At the r2SCAN level, Ca3AlN3 (P21/c) shows a calculated bandgap of 3.1 eV.
At the r2SCAN level, Ba4Zn intermetallic (I4/mmm) shows a calculated bandgap of 0.0 eV.
According to HSE06, Mn3Se2S4 (P3m1) has a calculated bandgap of 0.0 eV.
According to r2SCAN, wurtz-stannite CdLi2GeO4 has a calculated bandgap of 3.1 eV.
At the HSE06 level, bismuth magnesium titanate (Bi2MgTiO6) (R3) shows a calculated bandgap of 3.9 eV.
According to r2SCAN, SrCsPO4 (P21/m) has a calculated bandgap of 5.5 eV.
According to r2SCAN, Ba2CaP2O8 (C2/m) has a calculated bandgap of 4.5 eV.
At the r2SCAN+rVV10 level, cesium rubidium gold arsenide (Cs2RbAu3As2) (R-3m) shows a calculated bandgap of 1.5 eV.
According to HSE06, gallium vanadate (GaVO4) (P2/c) has a calculated bandgap of 2.8 eV.
At the HSE06 with spin-orbit coupling level, Ag2PdO2 (Immm) shows a calculated bandgap of 1.1 eV.
At the r2SCAN+rVV10 level, ScSbTe3 (Pnma) shows a calculated bandgap of 0.9 eV.
At the HSE06 level, half-Heusler MgLiP shows a calculated bandgap of 2.5 eV. When MgLiP (F-43m) is measured, the band gap is 2.3 eV (cubic MgAgAs type (C1b, half-Heusler), powder, 300 K, UV-Vis diffuse reflectance).
At the HSE06 level, potassium magnesium arsenide (KMgAs) (P4/nmm) shows a calculated bandgap of 2.0 eV.
At the r2SCAN level, Hf2SnC MAX phase (P63/mmc) shows a calculated bandgap of 0.0 eV.
According to r2SCAN, FeCo2 (P4/mmm) has a calculated bandgap of 0.0 eV.
At the r2SCAN level, grossite calcium dialuminate shows a calculated bandgap of 4.8 eV.
At the HSE06 level, V2O11S2 (C2/c) shows a calculated bandgap of 3.6 eV.
According to HSE06, perovskite UKO3 has a calculated bandgap of 3.8 eV.
At the r2SCAN level, rubidium praseodymium manganese phosphide (RbPrMn4P4) (P4/mmm) (remark: 4f levels left out) shows a calculated bandgap of 0.0 eV.
At the GW (G0W0@HSE06) level, AlCdSbTe (R3m) shows a calculated bandgap of 2.0 eV.
At the r2SCAN level, lithium strontium bismuth oxide (LiSr2Bi2O6) (P21) shows a calculated bandgap of 0.0 eV.
According to HSE06, Zn2SnSiP4 (I-4) has a calculated bandgap of 2.0 eV.
According to r2SCAN, Co3Ga2Sn2 intermetallic (Immm) has a calculated bandgap of 0.0 eV.
According to r2SCAN+rVV10, orthorhombic BiSbSe3 has a calculated bandgap of 1.1 eV.
According to r2SCAN, Zr2TcRu intermetallic (Fm-3m) has a calculated bandgap of 0.0 eV.
At the HSE06 level, CsBaF3 (R3c) shows a calculated bandgap of 7.7 eV.
According to DD-r2SCANH with spin-orbit coupling, ordered Mg0.25Cd0.5Zn0.25Te (I-4) has a calculated bandgap of 2.3 eV.
According to HSE06, Ga2SiTe (I-42d) has a calculated bandgap of 1.4 eV.
According to G0W0 with spin-orbit coupling, P4O7Se (P-1) has a calculated bandgap of 6.2 eV.
According to HSE06, Ga4HgP4Se (R3m) has a calculated bandgap of 1.6 eV.
According to HSE06, strontium calcium phosphide (Sr2CaP4) (Fdd2) has a calculated bandgap of 1.5 eV.
According to HSE06, scandium(III) selenide (Sc2Se3) (Fddd) has a calculated bandgap of 1.4 eV. When it is measured, the band gap is 2.13 eV.